Relaxed structures from a DFT study of Br on F's site in MgF2 (P42/mnm)

They can include metastable forms and reference structures, such as a clean host or a free molecule. Learned potentials proposed many of the starting structures, and made any amorphous part.

A periodic cell (BrF51Mg26), relaxed in r2SCAN:
78
Lattice="9.2388 0 -3.0447 0 4.6194 -9.1341 4.6194 9.2388 0" pbc="T T T"
Mg 6.909 6.902 -10.661
F 8.32 10.127 -10.656
F 8.147 5.362 -10.643
F 10.25 8.443 -10.583
Mg 11.441 11.451 -10.596
F 10.111 12.929 -10.633
Mg 9.236 4.623 -9.162
F 7.854 7.81 -9.158
Mg 4.607 4.677 -9.13
Br 1.302 5.97 -9.142
F 6.002 6.059 -9.12
F 10.675 6.056 -9.118
F 3.318 7.925 -9.138
Mg 9.211 9.234 -9.111
Mg 4.675 9.294 -9.129
F 6.062 10.644 -9.141
F 10.594 10.63 -9.052
F 12.432 12.42 -9.128
F 7.83 12.511 -9.14
F 5.538 3.735 -7.62
F 8.309 5.514 -7.638
F 3.828 5.649 -7.554
Mg 6.934 6.936 -7.612
Mg 11.549 6.933 -7.58
F 10.138 8.328 -7.601
F 5.55 8.358 -7.589
F 3.696 10.124 -7.578
F 8.307 10.152 -7.61
F 12.985 10.183 -7.574
Mg 6.943 11.581 -7.629
Mg 11.552 11.561 -7.591
F 5.381 12.785 -7.602
Mg 2.517 7.141 -7.461
F 7.864 3.189 -6.063
F 3.221 3.276 -6.133
Mg 4.663 4.64 -6.084
Mg 9.211 4.612 -6.121
F 6.066 6.032 -6.073
F 10.593 6.005 -6.143
F 7.858 7.845 -6.101
Mg 9.241 9.25 -6.094
F 6.071 10.646 -6.11
F 10.607 10.665 -6.099
Mg 4.683 9.299 -6.046
F 3.299 7.928 -5.928
Mg 2.325 2.329 -4.623
Mg 6.926 2.281 -4.571
F 0.904 3.711 -4.601
F 5.589 3.735 -4.584
F 10.256 3.824 -4.646
F 8.332 5.507 -4.567
F 3.759 5.577 -4.579
Mg 11.449 6.82 -4.598
Mg 6.972 6.948 -4.568
F 10.119 8.294 -4.581
F 12.777 9.981 -4.592
F 8.345 10.163 -4.579
F 5.584 8.363 -4.539
F 3.312 3.307 -3.218
F 1.454 1.447 -3.076
F 6.014 1.396 -3.064
Mg 4.697 4.683 -3.078
F 6.083 6.029 -3.057
Mg 9.258 9.232 -3.057
F 7.859 3.169 -3.044
Mg 9.242 4.548 -3.047
F 10.554 5.963 -3.033
F 12.264 7.621 -3.034
F 3.197 7.803 -3.017
F 7.841 7.873 -3.028
Mg 13.543 8.916 -3.05
Mg 4.639 9.239 -3.021
Mg 2.525 2.521 -1.683
F 3.83 1.024 -1.581
F 5.551 3.731 -1.544
F 3.704 5.501 -1.549
Mg 6.955 6.942 -1.527
F 5.394 8.159 -1.535

A periodic cell (BrF51Mg26, charge +2), relaxed in r2SCAN with forces of up to 0.22 eV/Å left:
78
Lattice="9.2388 0 -3.0447 0 4.6194 -9.1341 4.6194 9.2388 0" pbc="T T T"
F 10.38 13.049 -10.828
F 7.966 5.432 -10.572
Mg 6.858 7.067 -10.557
F 10.243 8.383 -10.564
F 8.325 10.099 -10.597
Mg 11.544 11.363 -10.635
Mg 9.214 4.681 -9.206
F 7.967 12.45 -9.192
F 12.552 12.384 -9.215
Mg 4.721 4.626 -9.124
F 5.937 6.146 -9.092
F 10.65 6.093 -9.116
F 3.301 7.788 -9.135
F 7.868 7.867 -9.106
Mg 9.264 9.24 -9.066
Mg 4.666 9.275 -9.105
F 6.028 10.691 -9.112
F 10.607 10.678 -9.093
Br 1.017 5.728 -9.014
F 1.09 4.137 -7.88
F 8.267 5.566 -7.732
Mg 7.046 11.565 -7.683
F 5.623 3.765 -7.624
F 3.732 5.565 -7.623
Mg 6.94 6.997 -7.579
F 10.205 8.348 -7.559
F 5.595 8.396 -7.569
F 3.661 9.998 -7.571
F 8.332 10.12 -7.574
F 13.01 10.171 -7.565
Mg 11.61 11.555 -7.633
Mg 2.528 7.122 -7.438
Mg 9.13 4.726 -6.26
F 3.229 3.272 -6.157
F 5.976 10.803 -6.195
F 7.916 3.242 -6.126
Mg 4.636 4.666 -6.115
F 6.074 6.035 -6.086
F 10.612 5.956 -6.075
Mg 9.302 9.271 -6.082
F 10.599 10.741 -6.114
F 7.997 7.766 -6.03
Mg 4.714 9.296 -6.03
F 3.347 7.885 -5.923
Mg 2.289 2.362 -4.65
Mg 6.9 2.476 -4.656
F 12.682 10.116 -4.662
F 0.897 3.781 -4.626
F 5.532 3.783 -4.599
F 8.419 5.357 -4.567
F 3.723 5.564 -4.591
Mg 11.566 6.766 -4.587
Mg 6.974 6.892 -4.562
F 5.67 8.391 -4.561
F 8.314 10.142 -4.599
Mg 2.333 6.937 -4.519
F 10.398 8.455 -4.408
F 10.134 2.962 -4.004
F 3.265 3.291 -3.18
F 5.981 1.44 -3.07
Mg 4.649 4.696 -3.09
F 10.61 5.9 -3.077
F 6.103 5.963 -3.073
F 7.973 7.703 -3.069
Mg 9.097 9.221 -3.081
Mg 11.95 9.289 -3.094
F 1.486 1.465 -3.045
F 7.782 3.185 -2.998
F 12.524 7.543 -3.027
F 3.232 7.776 -2.984
Mg 4.663 9.217 -3.01
Mg 9.198 4.554 -2.938
Mg 2.637 2.368 -1.667
F 5.618 8.238 -1.705
F 3.792 0.869 -1.523
F 5.484 3.749 -1.539
F 3.675 5.408 -1.532
Mg 6.945 6.905 -1.539

A periodic cell (BrF51Mg26, charge +4), relaxed in r2SCAN with forces of up to 0.27 eV/Å left:
78
Lattice="9.2388 0 -3.0447 0 4.6194 -9.1341 4.6194 9.2388 0" pbc="T T T"
F 10.342 13.008 -10.871
F 10.271 8.174 -10.78
F 8.361 9.898 -10.682
Mg 11.487 11.285 -10.696
Mg 6.818 7.044 -10.6
F 7.853 5.319 -10.494
F 7.96 12.315 -9.267
Mg 4.736 4.446 -9.239
F 7.963 7.71 -9.164
F 3.43 7.752 -9.201
Mg 4.607 9.426 -9.242
F 10.529 10.597 -9.171
F 5.95 10.836 -9.178
F 12.45 12.201 -9.233
Mg 9.268 9.159 -9.093
Mg 8.983 4.433 -9.049
F 10.315 6.109 -8.95
F 5.789 6.215 -8.993
Br 1.182 6.201 -7.828
F 5.662 3.697 -7.683
F 3.737 5.207 -7.691
Mg 4.301 6.978 -7.667
F 5.611 8.414 -7.658
Mg 7.057 11.524 -7.675
F 1.116 4.273 -7.57
F 8.17 5.377 -7.582
Mg 7.128 6.972 -7.583
F 10.274 8.373 -7.598
F 3.644 9.962 -7.641
F 8.27 10.003 -7.639
F 12.845 10.068 -7.644
Mg 11.515 11.458 -7.635
F 5.792 6.2 -6.276
F 7.937 3.102 -6.157
F 10.569 6.059 -6.192
F 5.926 10.806 -6.227
F 3.309 3.1 -6.14
Mg 4.683 4.453 -6.117
Mg 9.252 4.579 -6.126
F 3.418 7.739 -6.136
Mg 9.289 9.231 -6.094
Mg 4.653 9.363 -6.065
F 10.571 10.704 -6.072
F 7.95 7.758 -6.028
F 3.683 5.467 -4.691
Mg 2.293 2.293 -4.642
Mg 6.955 2.411 -4.647
F 0.912 3.702 -4.624
F 10.221 3.715 -4.614
F 5.674 3.838 -4.576
F 8.187 5.423 -4.625
Mg 11.481 6.756 -4.646
Mg 6.851 6.93 -4.59
Mg 2.44 6.979 -4.567
F 5.566 8.432 -4.563
F 12.765 10.023 -4.559
F 8.247 10.059 -4.647
F 10.364 8.451 -4.417
F 3.344 3.145 -3.19
Mg 9.176 4.551 -3.175
F 1.415 1.379 -3.06
F 5.966 1.439 -3.061
Mg 4.604 4.653 -3.132
F 10.515 5.948 -3.101
F 12.514 7.487 -3.074
Mg 11.878 9.222 -3.056
Mg 4.528 9.348 -3.084
Mg 9.021 9.252 -3.099
F 7.917 3.048 -3.022
F 5.916 6.134 -3.022
F 3.336 7.768 -2.975
F 7.819 7.755 -3.016
Mg 2.466 2.403 -1.653
F 5.607 3.887 -1.552
F 3.577 5.381 -1.635
Mg 7.086 6.683 -1.563
F 3.748 0.86 -1.504
F 1.311 1.244 -0.49

A periodic cell (BrF51Mg26, charge +1, atomic moments summing to 0.8 μB), relaxed in r2SCAN with forces of up to 0.34 eV/Å left:
78
Lattice="9.2388 0 -3.0447 0 4.6194 -9.1341 4.6194 9.2388 0" pbc="T T T"
F 8.205 5.406 -10.674
Mg 6.901 6.911 -10.66
F 10.213 8.353 -10.644
F 8.318 10.129 -10.63
Mg 11.435 11.429 -10.595
F 10.114 12.92 -10.649
F 7.851 7.807 -9.162
F 12.43 12.424 -9.151
Mg 4.666 4.643 -9.135
Mg 9.238 4.625 -9.144
Br 1.313 5.946 -9.136
F 6.013 6.047 -9.129
F 10.693 6.067 -9.138
F 3.306 7.91 -9.138
Mg 9.218 9.206 -9.107
Mg 4.676 9.297 -9.133
F 10.606 10.594 -9.062
F 6.044 10.667 -9.145
F 7.802 12.562 -9.145
F 5.537 3.723 -7.615
F 8.313 5.513 -7.632
F 3.767 5.624 -7.61
Mg 6.938 6.938 -7.613
Mg 11.55 6.926 -7.556
F 10.133 8.303 -7.597
F 5.537 8.35 -7.596
F 3.68 10.095 -7.578
F 8.315 10.152 -7.621
F 13.005 10.203 -7.571
Mg 6.956 11.576 -7.635
Mg 11.559 11.551 -7.596
F 5.427 12.861 -7.641
Mg 2.582 7.196 -7.407
F 7.857 3.182 -6.06
F 3.225 3.276 -6.142
Mg 4.654 4.64 -6.089
Mg 9.204 4.59 -6.117
F 6.035 6.048 -6.09
F 10.606 5.961 -6.125
F 7.851 7.846 -6.103
Mg 9.24 9.244 -6.095
F 10.621 10.643 -6.098
F 6.06 10.671 -6.129
Mg 4.698 9.311 -6.043
F 3.311 7.951 -5.877
Mg 2.324 2.327 -4.636
Mg 6.9 2.283 -4.574
F 0.903 3.704 -4.597
F 10.212 3.734 -4.576
F 5.601 3.754 -4.584
F 8.316 5.504 -4.58
F 3.762 5.59 -4.591
Mg 11.433 6.808 -4.593
Mg 6.958 6.957 -4.577
F 10.119 8.291 -4.576
F 8.339 10.162 -4.58
F 5.598 8.389 -4.53
F 12.831 10.029 -4.548
F 3.327 3.328 -3.26
F 5.998 1.396 -3.05
Mg 4.699 4.706 -3.089
Mg 9.242 9.23 -3.061
F 1.47 1.467 -3.047
F 7.9 3.133 -3.043
Mg 9.184 4.604 -3.043
F 10.544 5.945 -3.03
F 6.072 6.054 -3.048
F 12.259 7.581 -3.03
F 3.202 7.807 -2.986
F 7.846 7.862 -3.028
Mg 13.487 8.886 -3.046
Mg 4.634 9.25 -3.03
Mg 2.582 2.578 -1.732
F 5.544 3.733 -1.554
F 3.684 5.479 -1.55
F 3.765 0.998 -1.534
Mg 6.955 6.947 -1.527
F 5.438 8.243 -1.495

A periodic cell (BrF51Mg26, charge +5, atomic moments summing to 0.9 μB), relaxed in r2SCAN with forces of up to 0.30 eV/Å left:
78
Lattice="9.2388 0 -3.0447 0 4.6194 -9.1341 4.6194 9.2388 0" pbc="T T T"
F 10.382 13.059 -10.87
F 10.243 7.992 -10.815
F 8.38 9.877 -10.679
Mg 11.471 11.288 -10.704
F 8.087 5.402 -10.593
Mg 6.817 7.082 -10.617
Mg 4.717 4.445 -9.266
F 7.953 12.31 -9.256
F 3.402 7.718 -9.163
F 7.981 7.697 -9.179
Mg 4.592 9.437 -9.238
F 10.512 10.595 -9.179
F 5.956 10.822 -9.18
F 12.388 12.234 -9.24
Mg 9.254 9.165 -9.07
Mg 8.996 4.36 -9.008
F 10.349 6.059 -8.988
F 5.808 6.194 -9.013
Br 1.261 6.102 -7.807
F 5.586 3.722 -7.681
F 3.614 5.27 -7.708
Mg 4.379 6.991 -7.665
F 5.638 8.436 -7.67
F 12.821 10.082 -7.655
Mg 7.07 11.458 -7.676
F 1.122 4.226 -7.599
F 8.202 5.387 -7.611
Mg 7.162 6.979 -7.584
F 10.279 8.351 -7.613
F 3.626 9.962 -7.638
F 8.274 9.967 -7.612
Mg 11.47 11.468 -7.637
F 5.772 6.198 -6.32
F 3.275 3.119 -6.162
F 7.909 3.132 -6.19
F 10.576 6.068 -6.202
F 3.404 7.723 -6.169
F 5.902 10.824 -6.225
Mg 4.657 4.456 -6.095
Mg 9.253 4.59 -6.122
Mg 9.309 9.206 -6.078
Mg 4.636 9.372 -6.068
F 10.561 10.704 -6.07
F 7.954 7.751 -6.019
Mg 6.955 2.428 -4.663
F 3.68 5.481 -4.69
F 8.25 10.058 -4.654
Mg 2.299 2.28 -4.642
F 0.927 3.694 -4.599
F 10.207 3.708 -4.61
F 5.665 3.842 -4.576
F 8.171 5.435 -4.649
Mg 11.477 6.747 -4.639
Mg 6.846 6.946 -4.584
F 5.546 8.435 -4.577
F 12.779 10.053 -4.568
Mg 2.481 7.012 -4.536
F 10.372 8.456 -4.407
F 3.359 3.144 -3.208
Mg 9.143 4.573 -3.208
Mg 4.604 4.662 -3.128
F 10.506 5.935 -3.096
F 12.515 7.483 -3.069
Mg 11.877 9.218 -3.1
Mg 9.011 9.266 -3.098
Mg 4.523 9.364 -3.099
F 1.418 1.382 -3.043
F 5.985 1.443 -3.039
F 7.914 3.065 -3.036
F 5.92 6.134 -3.024
F 7.833 7.75 -3.01
F 3.344 7.781 -2.948
Mg 2.474 2.44 -1.673
F 3.553 5.358 -1.631
Mg 7.092 6.671 -1.566
F 3.71 0.861 -1.498
F 5.583 3.89 -1.541
F 1.266 1.229 -0.464

A periodic cell (BrF51Mg26, charge +3, atomic moments summing to 0.9 μB), relaxed in r2SCAN with forces of up to 0.31 eV/Å left:
78
Lattice="9.2388 0 -3.0447 0 4.6194 -9.1341 4.6194 9.2388 0" pbc="T T T"
Br 10.485 6.517 -10.95
F 10.241 8.337 -10.766
Mg 6.773 6.956 -10.653
Mg 11.4 11.434 -10.664
F 10.166 12.97 -10.708
F 7.99 5.314 -10.591
F 8.243 10.085 -10.634
Mg 4.656 4.478 -9.18
F 7.91 7.743 -9.206
F 3.396 7.796 -9.171
Mg 4.577 9.463 -9.212
F 12.45 12.269 -9.182
F 7.906 12.358 -9.154
Mg 9.146 9.278 -9.071
F 10.533 10.614 -9.117
F 5.902 10.854 -9.091
Mg 8.996 4.518 -9.03
F 5.763 6.218 -8.979
F 10.309 6.029 -8.837
F 1.082 4.388 -7.797
F 5.612 3.717 -7.632
F 3.687 5.261 -7.632
F 8.134 5.405 -7.552
Mg 4.28 7.018 -7.607
Mg 7.095 7.001 -7.609
F 10.166 8.377 -7.624
F 5.553 8.463 -7.64
F 8.212 10.044 -7.569
F 3.591 10.064 -7.626
Mg 7.019 11.546 -7.628
Mg 11.515 11.497 -7.576
F 12.879 10.129 -7.54
F 5.748 6.241 -6.282
F 5.885 10.853 -6.189
F 3.239 3.165 -6.102
F 7.846 3.16 -6.068
Mg 4.658 4.482 -6.069
Mg 9.212 4.567 -6.079
F 10.559 6.022 -6.146
F 3.363 7.813 -6.109
F 7.863 7.815 -6.066
Mg 9.24 9.24 -6.052
F 10.538 10.698 -6.059
Mg 4.574 9.442 -6.032
F 3.687 5.542 -4.664
F 8.165 5.506 -4.655
Mg 2.271 2.316 -4.598
Mg 6.878 2.33 -4.557
F 0.855 3.702 -4.584
Mg 11.413 6.873 -4.608
Mg 6.86 7.011 -4.575
F 5.556 8.478 -4.592
F 8.228 10.115 -4.58
F 8.255 0.929 -4.535
F 10.151 3.68 -4.481
F 5.626 3.829 -4.542
Mg 2.365 7.005 -4.54
F 10.145 8.358 -4.542
F 3.289 3.269 -3.182
Mg 4.608 4.716 -3.096
Mg 9.029 4.702 -3.131
F 10.476 5.983 -3.067
Mg 13.446 9.087 -3.093
Mg 9.168 9.257 -3.061
F 1.401 1.484 -2.997
F 5.898 1.465 -3.04
F 7.853 3.147 -2.984
F 5.929 6.156 -3.047
F 12.386 7.591 -3.039
F 3.241 7.837 -2.986
F 7.822 7.832 -3.036
Mg 4.632 9.287 -3.009
Mg 2.479 2.479 -1.667
F 3.577 5.493 -1.596
F 3.637 0.896 -1.453
F 5.539 3.859 -1.517
Mg 6.881 6.996 -1.528
F 5.516 8.482 -1.405

A periodic cell (BrF51Mg26, charge +2), relaxed in r2SCAN with forces of up to 0.28 eV/Å left:
78
Lattice="9.2388 0 -3.0447 0 4.6194 -9.1341 4.6194 9.2388 0" pbc="T T T"
F 10.212 8.339 -10.94
Mg 6.802 6.953 -10.659
F 8.261 10.093 -10.65
Mg 11.432 11.465 -10.664
F 10.166 12.975 -10.706
F 7.979 5.323 -10.587
Mg 4.665 4.492 -9.175
F 7.9 7.761 -9.198
F 3.468 7.855 -9.214
Mg 4.615 9.469 -9.215
F 12.471 12.311 -9.184
F 7.916 12.373 -9.169
Mg 9.157 9.281 -9.083
F 10.563 10.615 -9.132
F 5.941 10.837 -9.095
Mg 9.107 4.564 -9.046
F 5.761 6.218 -8.991
F 10.415 5.866 -8.648
Br 1.26 6.52 -8.142
F 1.045 4.169 -7.776
F 5.6 3.713 -7.625
F 3.688 5.254 -7.629
F 8.092 5.374 -7.567
Mg 11.539 6.939 -7.6
Mg 4.192 7.038 -7.608
Mg 7.076 6.979 -7.618
F 5.536 8.44 -7.628
F 10.143 8.385 -7.627
F 3.618 10.088 -7.63
F 8.22 10.107 -7.591
Mg 11.54 11.53 -7.582
Mg 6.981 11.63 -7.617
F 12.896 10.155 -7.537
F 5.743 6.236 -6.271
F 5.919 10.81 -6.176
F 3.231 3.178 -6.058
Mg 4.644 4.498 -6.054
Mg 9.2 4.586 -6.108
F 10.539 6.026 -6.053
F 3.35 7.841 -6.089
F 7.842 7.83 -6.083
Mg 9.224 9.258 -6.073
F 10.542 10.7 -6.077
F 7.823 3.17 -6.041
Mg 4.578 9.438 -6.025
F 8.141 5.521 -4.671
Mg 2.259 2.305 -4.56
Mg 6.868 2.314 -4.556
F 3.731 5.548 -4.621
Mg 11.431 6.908 -4.598
Mg 6.844 7.011 -4.585
F 5.551 8.475 -4.581
F 8.229 10.12 -4.575
F 0.789 3.583 -4.527
F 10.134 3.725 -4.533
F 5.6 3.799 -4.535
F 10.141 8.387 -4.549
F 12.844 10.133 -4.533
Mg 9.035 4.718 -3.168
F 3.264 3.253 -3.115
Mg 4.606 4.698 -3.075
F 10.479 6.023 -3.064
Mg 13.504 9.121 -3.059
Mg 9.165 9.263 -3.057
F 1.399 1.439 -2.959
F 5.885 1.473 -3.032
F 7.836 3.165 -3.012
F 5.947 6.14 -3.049
F 12.396 7.638 -3.041
F 3.211 7.836 -3.021
F 7.824 7.831 -3.046
Mg 4.605 9.266 -3.003
Mg 2.416 2.449 -1.591
F 3.622 5.543 -1.583
F 5.588 3.877 -1.523
Mg 6.892 6.99 -1.533
F 3.642 0.892 -1.45
F 5.504 8.445 -1.423

A periodic cell (BrF51Mg26, charge +3, atomic moments summing to 0.9 μB), relaxed in r2SCAN with forces of up to 0.11 eV/Å left:
78
Lattice="9.2388 0 -3.0447 0 4.6194 -9.1341 4.6194 9.2388 0" pbc="T T T"
F 10.34 7.515 -11.518
F 8.31 5.475 -10.733
Mg 7.12 6.98 -10.656
F 10.261 12.933 -10.66
F 8.28 10.01 -10.59
Mg 11.517 11.454 -10.591
F 5.83 6.175 -9.302
Mg 9.275 4.62 -9.166
F 10.64 6.119 -9.216
Mg 4.726 4.413 -9.096
F 7.913 7.832 -9.126
F 10.564 10.627 -9.088
F 5.974 10.778 -9.099
F 7.961 12.297 -9.096
F 12.509 12.398 -9.138
F 3.594 7.733 -9.02
Mg 4.651 9.414 -9.036
Mg 9.081 9.393 -8.921
F 8.186 5.519 -7.761
F 0.97 3.836 -7.695
F 3.714 5.372 -7.682
F 5.658 3.74 -7.554
Mg 11.451 6.949 -7.594
Mg 6.89 6.997 -7.606
F 10.116 8.4 -7.591
F 5.622 8.483 -7.565
Mg 11.575 11.52 -7.573
Mg 2.689 6.928 -7.454
F 3.637 10.074 -7.523
F 12.898 10.11 -7.53
Mg 6.914 11.618 -7.537
F 8.19 10.151 -7.441
Mg 9.056 4.708 -6.225
Mg 4.651 4.605 -6.072
F 5.89 6.131 -6.134
F 10.454 6.084 -6.139
F 7.835 7.82 -6.072
F 10.537 10.679 -6.064
F 7.888 3.138 -6.027
F 3.261 3.234 -6.043
F 3.277 7.901 -5.964
Mg 9.196 9.233 -6.009
Mg 4.671 9.321 -6.007
F 5.96 10.784 -5.999
F 8.11 5.526 -4.686
Mg 6.809 2.303 -4.566
F 10.122 4.109 -4.65
F 3.622 5.539 -4.622
Mg 11.413 6.769 -4.558
Mg 6.835 6.99 -4.586
F 10.184 8.315 -4.55
Mg 2.363 2.389 -4.516
F 0.929 3.782 -4.541
F 5.555 3.808 -4.516
F 5.551 8.431 -4.475
F 12.668 9.948 -4.505
F 8.269 10.095 -4.442
F 7.848 3.2 -3.112
Mg 4.569 4.805 -3.099
Mg 8.974 4.808 -3.148
F 3.401 3.167 -2.998
F 5.954 6.129 -2.996
F 12.408 7.566 -3.039
F 3.192 7.657 -2.984
F 7.91 7.668 -3.033
Mg 13.607 8.978 -3.042
Mg 4.429 9.105 -3.013
Mg 9.248 9.055 -3.048
F 1.271 1.411 -2.922
F 5.783 1.552 -2.851
F 10.497 5.962 -2.947
F 3.683 0.609 -1.48
Mg 4.325 2.358 -1.51
F 5.594 3.811 -1.512
F 3.623 5.417 -1.481
Mg 6.929 6.965 -1.486
F 5.536 8.434 -1.471
Br 1.271 2.052 -1.116

A periodic cell (BrF51Mg26, charge +3, atomic moments summing to 0.9 μB), relaxed in r2SCAN with forces of up to 0.30 eV/Å left:
78
Lattice="9.2388 0 -3.0447 0 4.6194 -9.1341 4.6194 9.2388 0" pbc="T T T"
F 10.367 13.009 -10.875
F 10.228 8.451 -10.662
F 8.284 9.956 -10.692
Mg 11.496 11.278 -10.69
Mg 6.834 7.067 -10.591
F 7.855 5.361 -10.464
F 3.433 7.768 -9.258
Mg 4.604 9.421 -9.253
F 7.939 12.348 -9.268
Mg 4.755 4.431 -9.234
F 5.944 10.801 -9.203
F 12.452 12.229 -9.224
Mg 9.083 4.432 -9.105
F 10.318 6.145 -9.055
F 7.908 7.764 -9.134
Mg 9.251 9.196 -9.122
F 10.494 10.683 -9.147
F 5.779 6.21 -8.99
Br 1.212 6.163 -8.011
F 5.69 3.726 -7.66
F 3.766 5.19 -7.683
Mg 4.226 6.984 -7.699
F 5.578 8.38 -7.66
F 8.249 10.061 -7.653
F 12.843 10.074 -7.656
Mg 6.959 11.585 -7.659
F 8.21 5.368 -7.601
Mg 7.119 6.938 -7.587
F 10.246 8.396 -7.598
F 3.658 9.964 -7.637
Mg 11.531 11.485 -7.64
F 1.004 3.785 -7.48
F 10.561 6.054 -6.199
F 5.814 6.179 -6.248
F 5.987 10.691 -6.162
F 3.343 3.076 -6.12
F 7.941 3.103 -6.143
Mg 4.678 4.456 -6.111
Mg 9.258 4.568 -6.114
F 3.432 7.735 -6.127
Mg 4.659 9.33 -6.06
Mg 9.257 9.273 -6.128
F 10.577 10.72 -6.076
F 7.937 7.766 -6.036
F 3.66 5.463 -4.691
Mg 11.476 6.787 -4.667
Mg 2.305 2.288 -4.647
Mg 6.953 2.414 -4.636
F 0.935 3.695 -4.592
F 10.214 3.673 -4.582
F 5.667 3.842 -4.567
F 8.213 5.419 -4.604
Mg 6.867 6.918 -4.587
Mg 2.371 6.963 -4.627
F 12.771 10.026 -4.566
F 8.274 10.064 -4.628
F 5.56 8.404 -4.546
F 10.369 8.464 -4.443
F 3.335 3.147 -3.181
F 1.405 1.373 -3.101
F 5.997 1.431 -3.067
Mg 9.22 4.547 -3.097
Mg 4.588 4.664 -3.132
F 10.509 6.002 -3.128
F 12.513 7.488 -3.092
Mg 9.069 9.234 -3.108
Mg 4.517 9.341 -3.098
F 7.901 3.075 -3.027
F 5.898 6.153 -3.025
F 3.307 7.773 -3.02
F 7.812 7.78 -3.022
Mg 11.949 9.241 -3.016
Mg 2.451 2.353 -1.668
F 5.584 3.875 -1.576
F 3.572 5.406 -1.642
Mg 7.052 6.736 -1.556
F 3.809 0.87 -1.527
F 1.408 0.985 -0.628
